{"compound": "SnGeSSe", "space_group": "#160", "method": "PBE0@PBE", "calculated smallest direct gap [eV]": 0.863}
{"compound": "ordered Sn0.5Ge0.5Te", "space_group": "#6", "method": "HSE06 hybrid DFT", "remark": "doubtful: the step to a band edge, which was taken from another method's bands, may not hold here", "calculated smallest direct gap [eV]": 0.529}
{"compound": "TiWO5", "space_group": "Pm", "system": "+2% biaxial strain in the (001) plane", "method": "r2SCANh", "calculated smallest direct gap [eV]": 2.450}
{"compound": "HfTiSn2S8", "space_group": "#12", "system": "+1.5% shear strain between [100] and [010]", "method": "GLLB-SC", "calculated smallest direct gap [eV]": 0.915}
{"compound": "MgS", "space_group": "#186", "method": "GW (G₀W₀@PBEsol)", "calculated smallest direct gap [eV]": 5.009}
{"compound": "Cs2HgO2", "space_group": "#139", "system": "-1% biaxial strain in the (001) plane", "method": "PBE0@PBE", "calculated smallest direct gap [eV]": 4.348}
{"compound": "sillimanite (Al2SiO5)", "space_group": "Pnma", "system": "+2% uniaxial strain along [001]", "method": "HSE06@PBE", "calculated smallest direct gap [eV]": 7.054, "experiment": "unstrained Al2SiO5 (Pnma): band gap 9.1 eV (single crystal, XPS valence edge plus core-level electron energy loss onset)"}
{"compound": "LiCaInF6", "space_group": "#163", "method": "mBJ", "calculated smallest direct gap [eV]": 8.900}
{"compound": "Hf3S4Se2", "space_group": "#164", "system": "+1% biaxial strain in the (0001) plane", "method": "HSE06@PBE", "calculated smallest direct gap [eV]": 2.341}
{"compound": "Sr2SnZrS2O4", "space_group": "#87", "method": "r2SCAN meta-GGA", "calculated smallest direct gap [eV]": 3.542}
{"compound": "SnGeSi2O8", "space_group": "#5", "system": "-3% biaxial strain in the (001) plane", "method": "DFT (PBEsol)", "calculated smallest direct gap [eV]": 3.245}
{"compound": "In3AlGa2P3As3", "space_group": "#157", "method": "HSEsol", "calculated smallest direct gap [eV]": 0.602}
{"compound": "InTe", "space_group": "#12", "system": "-4.5% biaxial strain in the (001) plane", "method": "r2SCAN+D3(BJ)", "calculated smallest direct gap [eV]": 0.709, "experiment": "unstrained InTe (tetragonal TlSe-type, I4/mcm): band gap 0.4 eV (77 K, scanning tunnelling spectroscopy)"}
{"compound": "β-Hg2MoO4", "system": "+1.6% uniaxial strain along [001]", "method": "HSE06@PBE", "calculated smallest direct gap [eV]": 2.931}
{"compound": "LuAlTa2Se8", "space_group": "#8", "method": "HSE06 hybrid DFT", "calculated smallest direct gap [eV]": 1.103}
{"compound": "ScB2N3", "space_group": "#42", "method": "DFT-LDA", "calculated smallest direct gap [eV]": 1.990}